Calculated properties

At the MACE-MPA-0 (machine-learned potential) level, BaSrSe2O6 [R-3] (+0.5% uniaxial strain along [1-100]) shows an atomic volume of 19 A^3/atom.

According to r2SCAN+rVV10, yttrium(III) oxide [C2/m, no. 12] has an atomic volume of 13 A^3/atom. In experiments on Y2O3 (Ia-3), the volume is 14.89 Å³/atom (diffraction).

At the DFT (r2SCAN) level, Fe4Pd3Pt [C222, no. 21] shows a ΔHf of -0.1 eV atom⁻¹.

At the DFT (PBEsol) level, TlSeS [P21/c, no. 14] (remark: doubtful) shows an orientationally averaged electronic relative permittivity εr,∞ of 10.99 and a long-wavelength refractive index n∞ averaged over polarisation directions of 3.315.

According to DFT (PBEsol), WCuIrRh [I-4m2, no. 119] has an atomic volume of 14 A^3/atom.

At the BEEF-vdW level, ordered MgS0.2Se0.8 [I4/mmm, no. 139] shows a computed minimum vertical band gap of 2.185 eV.

According to rev-vdW-DF2, LaTi3 [P-6m2, no. 187] (remark: doubtful) has an average Fermi velocity of 2.294 10⁵ m/s.

According to DFT (LDA), Ti2WPt [Fm-3m] (on the lattice of Ti2WCu) (remark: doubtful) has an average Fermi velocity of 3.852 10⁵ m/s.

At the r2SCAN+SOC level, Sr2MgAl [R3m, no. 160] shows an atomic volume of 40 A^3/atom.

According to hybrid DFT (HSE06), niobium gallium carbide [R3m, no. 160] has an atomic volume of 14 A^3/atom.

According to DFT (r2SCAN), Sn2CuIn [P4/mmm] has a ΔHf of 0.3 eV atom⁻¹.

According to DFT (PBEsol), RbB2NbO6 [R-3, no. 148] (remark: doubtful) has an orientationally averaged effective hole mass (harmonic average) of 2.040 m0.

At the hybrid DFT (HSE06) level, Ti5Al [Cmmm, no. 65] (remark: doubtful: it includes the strain energy of another functional's geometry) shows a ΔHf of -0.1 eV atom⁻¹.

According to rev-vdW-DF2, Sc2Nb2SnGe [Imma] has a DOS within ~0.4 eV of EF of 0.796 states/eV per atom.

At the DFT (r2SCAN) level, chalcopyrite magnesium silicon nitride shows an atomic volume of 11 A^3/atom.

According to PET-OMAD-S+D3(BJ) (machine-learned potential), 21R-silicon carbide has an atomic volume of 10 A^3/atom. In experiments on SiC (P3m1), the volume is 10.34 Å³/atom (diffraction).

At the PBEsol on HSE06 bands + spin-orbit coupling level, cubic distrontium silicide ((001) biaxial strain, ε = -1.6%) shows an isotropic average of the electron mobility at T = 300 K of 78.91 cm²/(V s), a 300 K electron mobility averaged within the strain plane of 74.35 cm²/(V s), a μe at 300 K (⊥ strained plane) of 88.03 cm²/(V s), a hole mobility at 300 K averaged over x, y and z of 25.31 cm²/(V s), an average hole mobility in the strained plane at 300 K of 26.87 cm²/(V s) and a mobility of holes along the normal to the strained plane at T = 300 K of 22.20 cm²/(V s).

At the rVV10 level, MoVTe4 [P-6m2, no. 187] (-4.5% strain along the [1-100] axis, no transverse cell relaxation) (remark: without LO-TO splitting) shows a highest phonon wavenumber at q = 0 (without LO–TO splitting) of 289 cm-1.

According to hybrid DFT (HSE06), ScPd2Ga [P63/mmc, no. 194] has a computed E_gap of 0.0 eV.

At the DFT (r2SCAN) level, NaYIn2Cl6 [R3, no. 146] shows an electron effective mass of 0.87 m0.

According to r2SCAN+rVV10, SrMg3SnN4 [Cm, no. 8] ((001) biaxial strain, ε = +2.25%) has an atomic volume of 14 A^3/atom.

According to PET-OMAD-S (machine-learned potential), Ti2Al3 [Fdd2] has a ΔHf of -0.4 eV atom⁻¹.

At the DFT (PBEsol) level, L12 FePt3 [Pm-3m] (+1.5% uniaxial strain along [110]) (remark: not the ground state; without LO-TO splitting) shows a highest phonon wavenumber at q = 0 (without LO–TO splitting) of 193 cm-1.

According to PET-OMat-S+D3(BJ) (machine-learned potential), CuAgAl2C2O2Cl8 [P1, no. 1] (uniaxial strain ∥ [010]: +0.75%) has an atomic volume of 24 A^3/atom.

According to HSEsol, CaYCuZn [F-43m, no. 216] has a C44 of 33.47 GPa, a Voigt-Reuss-Hill Poisson ratio ν_VRH of 0.271, a longitudinal wave velocity of the polycrystalline aggregate of 4.340 km/s, a S-wave velocity of the polycrystalline material of 2.431 km/s and an elastic Debye temperature θD of 287.5 K.

At the r2SCAN+rVV10 level, thallous fluoride [P4/nmm, no. 129] (2 GPa) shows a volume change of -6.244 %.

According to r2SCAN-L, WCo2Ni [P4/mmm, no. 123] has a DOS within ~0.2 eV of EF of 0.558 states/eV per atom and an average Fermi velocity of 2.278 10⁵ m/s.

At the hybrid DFT (HSE06) level, KIrS2 [R3m, no. 160] (uniaxial strain ∥ [0001]: +3%) shows a mean lateral strain ε_lat of -0.464 %.

According to SevenNet-0+D3(BJ) (machine-learned potential), Cs3Rb2AuSb2 [R-3m] has a bulk modulus B0 of 13 GPa.

At the HSE12s level, ordered Ga0.2Al0.8N [R3m, no. 160] shows a computed minimum vertical band gap of 4.744 eV.

According to MACE-MPA-0 (machine-learned potential), LuTaO4 [I-4m2] (remark: without LO-TO splitting) has a highest phonon wavenumber at q = 0 (without LO–TO splitting) of 670 cm-1.

According to hybrid DFT (HSE06), HfZrNb2Si2 [I4mm, no. 107] (remark: without LO-TO splitting) has a highest phonon wavenumber at q = 0 (without LO–TO splitting) of 362 cm-1.